- AgIn3O2 (R-3m): PBEsol (remark: without LO-TO splitting) maximum zone-center phonon frequency (no LO-TO splitting) 478 cm-1
- rhombohedral InSe, 3 GPa: vdW-DF2 (remark: without LO-TO splitting) maximum zone-center phonon frequency (no LO-TO splitting) 215 cm-1; vs experiment: InSe (γ (3R), R3m) at ambient pressure: highest zone-centre phonon = 225 cm⁻¹ (single crystal, A1 nonpolar mode, Raman scattering)
- GeSe, isolated sheet, +2.25% equibiaxial in-plane strain: PET-OMat-S (machine-learned potential) (remark: doubtful: it relaxed to a cell whose proportions differ from the given one's by over 8%; without LO-TO splitting) maximum zone-center phonon frequency (no LO-TO splitting) 237 cm-1
- Ag5BiCl2S4 (Amm2): PBEsol (remark: without LO-TO splitting) maximum zone-center phonon frequency (no LO-TO splitting) 297 cm-1
- ordered InP0.5As0.5 (P-4m2), (110) plane strained biaxially by +2%: GFN1-xTB (tight binding) (remark: without LO-TO splitting) maximum zone-center phonon frequency (no LO-TO splitting) 321 cm-1
- AlGaLi2O4 (P-3m1): MACE-MPA-0 (machine-learned potential) (remark: without LO-TO splitting) maximum zone-center phonon frequency (no LO-TO splitting) 902 cm-1
- HfZrSe4, sheet: PBEsol (remark: without LO-TO splitting) maximum zone-center phonon frequency (no LO-TO splitting) 246 cm-1
- zinc-blende AlP, +3.38% shear deformation between [110] and [001]: r2SCAN (remark: without LO-TO splitting) maximum zone-center phonon frequency (no LO-TO splitting) 444 cm-1; vs experiment: unstrained AlP (zincblende, F-43m): zone-centre TO phonon = 54.5 meV
- AuInSb2 (P-4m2): PET-MAD-S 1.6 (machine-learned potential) (remark: doubtful: it relaxed to a cell whose proportions differ from the given one's by over 8%; without LO-TO splitting) maximum zone-center phonon frequency (no LO-TO splitting) 170 cm-1
- CoNiSi4 (P4/mmm): CHGNet 0.3.0 (machine-learned potential) (remark: without LO-TO splitting) maximum zone-center phonon frequency (no LO-TO splitting) 333 cm-1
- Al2As6Ga3Sc (P3m1): PBEsol (remark: without LO-TO splitting) maximum zone-center phonon frequency (no LO-TO splitting) 366 cm-1
- Bi2O2Se (I4/mmm): PBE (remark: without LO-TO splitting) maximum zone-center phonon frequency (no LO-TO splitting) 417 cm-1
- C15 Al2Y: PBE (remark: without LO-TO splitting) maximum zone-center phonon frequency (no LO-TO splitting) 382 cm-1
- GeS (R3m), (0001) plane strained biaxially by -1%: LDA (remark: without LO-TO splitting) maximum zone-center phonon frequency (no LO-TO splitting) 148 cm-1
- Ga2Al2As3Sb (Pm): r2SCAN (remark: without LO-TO splitting) maximum zone-center phonon frequency (no LO-TO splitting) 368 cm-1
- rock-salt ScN (Fm-3m), +1.5% biaxial strain in the (001) plane: PBE (remark: without LO-TO splitting) maximum zone-center phonon frequency (no LO-TO splitting) 311 cm-1; vs experiment: ScN (Fm-3m): highest zone-centre phonon = 340.7 cm⁻¹ (film, spectroscopic ellipsometry)